First-principles data

formula; space group; case; experiment; functional; remark; result
Ca2Y4Au4ZnAgIn6; Imm2; -; -; HSE; -; density of states within about 0.4 eV of the Fermi level 0.287 states/eV per atom
Sc₂W₂BC₂; P1; (001)-plane biaxial strain: +1.6%, cell clamped out of plane; -; GGA-PBEsol; -; "density of states within about 0.4 eV of the Fermi level 0.441 states/eV per atom; energy relative to the unstrained cell 9.317 meV/atom; mean in-plane stress, positive in tension 6.855 GPa"
BiMnO3; C2/c; spins ferromagnetic; BiMnO3 (monoclinic perovskite, C2): ordered moment = 3.2 μB (for Mn, 20 K, neutron powder diffraction); TASK; -; "density of states within about 0.4 eV of the Fermi level 0.099 states/eV per atom; spin polarisation near the Fermi level 100 %; largest spin moment on one atom 4.210 μB"
LaOsAl4; Pmma; +2.4% biaxial strain in the (010) plane; -; WC; -; density of states within about 0.4 eV of the Fermi level 0.418 states/eV per atom
Mg7CuO8; R-3m; at 10 GPa; -; GGA-PBEsol; -; "density of states within about 0.4 eV of the Fermi level 0.165 states/eV per atom; spin polarisation near the Fermi level -93.39 %; largest spin moment on one atom 0.615 μB"
Ge₅Si₄C₃; Pm; shear strain of +5.4% between the [001] and [010] directions; -; GGA-PBEsol; -; "density of states within about 0.4 eV of the Fermi level 0.122 states/eV per atom; energy relative to the unstrained cell 9.435 meV/atom; shear stress 3.378 GPa"
ε-cobalt metal; P4₁32; -3% biaxial strain parallel to (110); unstrained Co (P63/mmc): ordered moment = 1.71 μB (powder, for Co); GGA-PBEsol; -; "density of states within about 0.4 eV of the Fermi level 1.044 states/eV per atom; spin polarisation near the Fermi level -59.94 %; largest spin moment on one atom 1.711 μB; mean in-plane stress, positive in tension -13.51 GPa"
C14H8AuBi6O2; P-1; at 3 GPa; -; r2SCAN+D3(BJ); -; density of states within about 0.4 eV of the Fermi level 0.110 states/eV per atom
Mn4P3; C2/m; at 6 GPa; -; HSE; -; "density of states within about 0.4 eV of the Fermi level 0.351 states/eV per atom; spin polarisation near the Fermi level -23.38 %; largest spin moment on one atom 3.489 μB"
Pd₉NiSn₂; P4/mmm; -; -; GGA-PBEsol; -; density of states within about 0.4 eV of the Fermi level 1.061 states/eV per atom
Ge5C7; Cm; -3.6% biaxial strain in the (001) plane, other dimensions held; -; LDA; -; "density of states within about 0.4 eV of the Fermi level 0.162 states/eV per atom; mean in-plane stress, positive in tension -19.77 GPa"
Ga3Al3N4P2; P3m1; -; -; SCAN; -; density of states within about 0.4 eV of the Fermi level 0.038 states/eV per atom
Hf8Ir4As3P; Cm; -; -; TM; -; density of states within about 0.4 eV of the Fermi level 0.571 states/eV per atom
NbMo₃SSe₇; P3m1; +1.6% biaxial strain parallel to (0001); -; r2SCAN+rVV10; -; "density of states within about 0.4 eV of the Fermi level 0.218 states/eV per atom; energy relative to the unstrained cell 7.225 meV/atom; mean in-plane stress, positive in tension 3.421 GPa"
Au₂Cu; Cmmm; -; -; r²SCAN; -; "density of states within about 0.4 eV of the Fermi level 0.269 states/eV per atom; energy relative to the I4/mmm order 22.75 meV/atom"
V₄Ir₄Zn₃Cu; I4mm; -; -; LDA; -; density of states within about 0.4 eV of the Fermi level 0.430 states/eV per atom
C₁₄H₁₄N₄Se₆; P1̄; -; -; r2SCAN+D3(BJ); -; density of states within about 0.4 eV of the Fermi level 0.129 states/eV per atom
PtMn; P4/mmm; under uniaxial strain of +2.25% in the [100] direction; unstrained PtMn (P4/mmm): ordered moment = 4.3 μB (for Mn, atomically ordered); r²SCAN; doubtful: the run may have ended in a false, metastable or unconverged electronic or spin state; "density of states within about 0.4 eV of the Fermi level 0.348 states/eV per atom; largest spin moment on one atom 3.926 μB"
Os5Sn2Si; I4/mmm; -; -; HSE; -; density of states within about 0.4 eV of the Fermi level 0.509 states/eV per atom
Ta₂TiSi₃C₆; P3m1; -; -; HLE17; doubtful: the average over energy may be far from the value at the Fermi level itself, and can even change the other way; density of states within about 0.4 eV of the Fermi level 0.329 states/eV per atom
HfZrSe₂Te₂; P3̄m1; -; -; vdW-DF-cx; -; density of states within about 0.4 eV of the Fermi level 0.237 states/eV per atom
Fe2PdPtTe8; C2/m; +2% biaxial strain in the (001) plane; -; LDA; -; "density of states within about 0.4 eV of the Fermi level 0.760 states/eV per atom; spin polarisation near the Fermi level -30.92 %; largest spin moment on one atom 0.742 μB"
ordered Sn₀.₅Ge₀.₅Pb₂; P3̄m1; -; -; HSE; -; density of states within about 0.4 eV of the Fermi level 0.208 states/eV per atom
V₇Ga₂O₆; C2/m; fixed Ti₇Ga₂O₆ cell; -; HSE; -; "density of states within about 0.4 eV of the Fermi level 0.153 states/eV per atom; spin polarisation near the Fermi level 21.91 %; largest spin moment on one atom 1.782 μB"